compound	symmetry	method	result	measured
cesium chromate	Pnma, orthorhombic	r2SCANh	E_form -2.07 eV per atom	formation enthalpy = -341.57 kcal/mol, or -2.116 eV/atom (298 K)
Ga1 Y1	Cmcm, orthorhombic	DFT-r2SCAN	crystal cohesive energy 4.24 eV per atom	-
iron oxychloride	Pmmn, orthorhombic	DFT-r2SCAN	V/N 17.0 Å3/atom	volume = 16.47 Å³/atom (diffraction)
La1 Ni1 O2	P4/mmm, tetragonal	DFT-r2SCAN	Ni spin magnetic moment ms 0.97 μB	-